PET-OMAD-S (machine-learned potential) run on cubic SrF2 finished: average volume per atom = 15.9 Å3/atom; vs observed: volume = 16.26 Å³/atom (diffraction)
DFT (r2SCAN) run on rock-salt ScN (Fm-3m, #225) finished: average volume per atom = 11.5 Å3/atom; vs observed: volume = 11.39 Å³/atom (diffraction)
DFT (LDA) run on rock-salt CsBr (Fm-3m, #225) finished: average volume per atom = 43.1 Å3/atom
SevenNet-l3i5 (machine-learned potential) run on face-centered cubic Pt, +3% (001) biaxial strain finished: average volume per atom = 15.9 Å3/atom; vs observed: unstrained Pt (Fm-3m): volume = 15.08 Å³/atom (diffraction)
DFT (r2SCAN) run on TaRhCoAl (P4mm, #99) finished: average volume per atom = 13.5 Å3/atom
DFT (PBE) run on LaPb3 (Pm-3m, #221) finished: average volume per atom = 30.7 Å3/atom; vs observed: volume = 29.52 Å³/atom (diffraction)
DFT (PBEsol) run on LiPd2Sn (Fm-3m, #225) finished: average volume per atom = 15.3 Å3/atom; vs observed: volume = 15.36 Å³/atom (diffraction)
PET-OMAD-S (machine-learned potential) run on MoGeSi (I4mm, #107) finished: average volume per atom = 14.0 Å3/atom
PET-MAD-S 1.6+D3(BJ) (machine-learned potential) run on NaInSe2 (R-3m, #166), +1.2% (0001) biaxial strain finished: average volume per atom = 23.8 Å3/atom; vs observed: unstrained NaInSe2 (R-3m): volume = 23.79 Å³/atom (diffraction)
DFT (r2SCAN) run on ordered Ga0.5Al0.5Sb (P-4m2, #115), -1.2% (001) biaxial strain finished: average volume per atom = 28.8 Å3/atom
Stillinger-Weber (force field) run on zinc-blende ZnS, uniaxial strain ε = +0.75% along [111] finished: average volume per atom = 19.8 Å3/atom; vs observed: unstrained ZnS (F-43m): volume = 20.51 Å³/atom (diffraction)
DFT (PBEsol) run on zinc-blende BeS (F-43m, #216) finished: average volume per atom = 14.1 Å3/atom
DFT (PBEsol) run on HfRuNiSi2 (I-4m2) finished: average volume per atom = 14.1 Å3/atom
rev-vdW-DF2 run on fcc Ir, at 10 GPa finished: average volume per atom = 14.0 Å3/atom; vs observed: Ir (Fm-3m) at ambient pressure: volume = 14.15 Å³/atom (diffraction)
GFN1-xTB (tight binding) run on c-BAs, +2.4% (110) biaxial strain finished: average volume per atom = 13.6 Å3/atom; vs observed: unstrained BAs (F-43m): volume = 13.63 Å³/atom (diffraction)
PET-OMat-S (machine-learned potential) run on C (Fd-3m, #227), +1.6% (001) biaxial strain finished: average volume per atom = 5.9 Å3/atom; vs observed: unstrained C (Fd-3m): volume = 5.67 Å³/atom (313 K, diffraction)
rVV10 run on Na (Im-3m, #229), -1% (110) biaxial strain finished: average volume per atom = 34.4 Å3/atom; vs observed: unstrained Na (Im-3m): volume = 39.49 Å³/atom (293 K, diffraction)
EDIP (force field) run on 2H-SiC, -1.5% (0001) biaxial strain finished: average volume per atom = 10.1 Å3/atom; vs observed: unstrained SiC (P63mc): volume = 10.34 Å³/atom (diffraction)
DFT (PBEsol) run on TiAlN2 (P4/nmm, #129) finished: average volume per atom = 8.9 Å3/atom
DFT (PBE) run on B1 KI finished: average volume per atom = 46.2 Å3/atom; vs observed: volume = 43.78 Å³/atom (diffraction)
r²SCAN+rVV10 run on zinc-blende GaAs (F-43m, #216), at 6 GPa finished: average volume per atom = 21.1 Å3/atom; vs observed: GaAs (F-43m) at ambient pressure: volume = 22.59 Å³/atom (diffraction)
PET-OMat-S (machine-learned potential) run on CaCu2Sb2 (P-3m1, #164) finished: average volume per atom = 23.3 Å3/atom
DFT (r2SCAN) run on TaMoN2 (Imm2) finished: average volume per atom = 10.4 Å3/atom
LDA+SOC run on CsAu (Pm-3m, #221), at 1.5 GPa finished: average volume per atom = 31.2 Å3/atom; vs observed: CsAu (Pm-3m) at ambient pressure: volume = 38.71 Å³/atom (diffraction)
DFT (LDA) run on Zn2SSe (P-4m2) finished: average volume per atom = 20.1 Å3/atom
DFT (PBEsol) run on IrRhAl2 (P4/mmm, #123) finished: average volume per atom = 13.2 Å3/atom
DFT (r2SCAN) run on TiWTaAl (F-43m, #216) finished: average volume per atom = 16.2 Å3/atom
PET-MAD-S 1.6 (machine-learned potential) run on alpha-quartz SiO2 (P3121), +3% biaxial strain in the (0001) plane finished: average volume per atom = 13.3 Å3/atom; vs observed: unstrained SiO2 (P3221): volume = 12.58 Å³/atom (298 K, diffraction)
DFT (PBE) run on rorisite (CaFCl) (P4/nmm), at 2 GPa finished: average volume per atom = 17.1 Å3/atom; vs observed: CaFCl (P4/nmm) at ambient pressure: volume = 17.23 Å³/atom (diffraction)
DFT (LDA) run on RhAl3 (Pm-3m) finished: average volume per atom = 13.9 Å3/atom
GFN1-xTB (tight binding) run on β-Sn (I41/amd), +3% biaxial strain in the (001) plane finished: average volume per atom = 23.4 Å3/atom; vs observed: unstrained Sn (I41/amd): volume = 27.05 Å³/atom (diffraction)
PET-OMAD-S (machine-learned potential) run on inverse perovskite Sc3InN finished: average volume per atom = 17.2 Å3/atom; vs observed: volume = 17.60 Å³/atom (diffraction)